Calculated properties

## YMn2Sn2 (space group I4/mmm)
MACE-MPA-0 (machine-learned potential) results
remark: not the ground state
volume: 21 Å³/atom

## C₅Ta₄Ti (space group R3̄m, no. 166)
PET-OMat-S (machine-learned potential) results
volume: 11 Å³/atom

## HgSSeZn (space group R3m, no. 160), biaxial ε∥ = +3%, (0001) plane
PET-MAD-S 1.6+D3(BJ) (machine-learned potential) results
volume: 25 Å³/atom

## Al₄LuNb₂ (space group I4/mmm, no. 139)
PET-MAD-S 1.6 (machine-learned potential) results
volume: 18 Å³/atom

## AsB₂Ga₂In₂Sb₅ (space group Pmm2, no. 25)
r²SCAN results
volume: 26 Å³/atom

## PrCoSi (space group P4/nmm)
GGA-PBEsol results
volume: 17 Å³/atom

## Ir₃MoNb₄ (space group I4/mmm, no. 139)
PET-OMat-S (machine-learned potential) results
volume: 17 Å³/atom

## Hf₂O₈SiTi (space group P2/m, no. 10)
r²SCAN results
volume: 11 Å³/atom

## Mo₂S₄Ta (space group C2/m, no. 12)
r²SCAN results
volume: 17 Å³/atom

## C₃H₁₂GaN (space group R3m, no. 160), 2 GPa
r2SCAN+D3(BJ) results
volume: 8 Å³/atom
measured: C3H12GaN (R3m) at ambient pressure: volume 9.78 Å³/atom (150 K, diffraction)

## CuLi₈ (space group I4/mmm, no. 139), biaxial ε∥ = -1%, (100) plane
GGA-PBEsol results
volume: 17 Å³/atom

## Cr₅Ir (space group P4/mmm, no. 123), biaxial ε∥ = -1%, (100) plane
PET-OMat-S (machine-learned potential) results
volume: 12 Å³/atom

## Ag₃CoTi₄ (space group P4/mmm, no. 123)
PET-OMat-S (machine-learned potential) results
volume: 16 Å³/atom

## RbDyO2 (space group R-3m)
GGA-PBEsol results
volume: 17 Å³/atom
measured: volume 16.96 Å³/atom (diffraction)

## HINa₂ (space group P4/mmm, no. 123)
PBEsol+D3 results
volume: 26 Å³/atom

## ZrNbO4 (space group R-3m)
optB86b-vdW results
volume: 11 Å³/atom

## SeS (space group C2)
r2SCAN+D4 results
volume: 28 Å³/atom

## Al₃As₆Ga₄InSb₂ (space group Cm, no. 8)
r²SCAN results
volume: 25 Å³/atom

## rock-salt SbU
GGA-PBEsol results
volume: 28 Å³/atom
measured: volume 29.66 Å³/atom (diffraction)

## Ge₂N₂O (space group Cmc2₁, no. 36), [010] axis strained uniaxially by +2%
PET-OMat-S (machine-learned potential) results
volume: 14 Å³/atom
measured: unstrained Ge2N2O (Cmc21): volume 13.68 Å³/atom (diffraction)

## Hf₈Zn (space group I4/mmm, no. 139), 1 GPa
r²SCAN results
volume: 21 Å³/atom

## AlFe₄Si₂V (space group R3m, no. 160)
GGA-PBEsol results
volume: 11 Å³/atom

## Pb5SnSe6 (space group P-3m1), +2% biaxial strain in the (11-20) plane
r²SCAN results
volume: 30 Å³/atom

## hexagonal close-packed Ar
PET-MAD-S 1.6+D3(BJ) (machine-learned potential) results
volume: 37 Å³/atom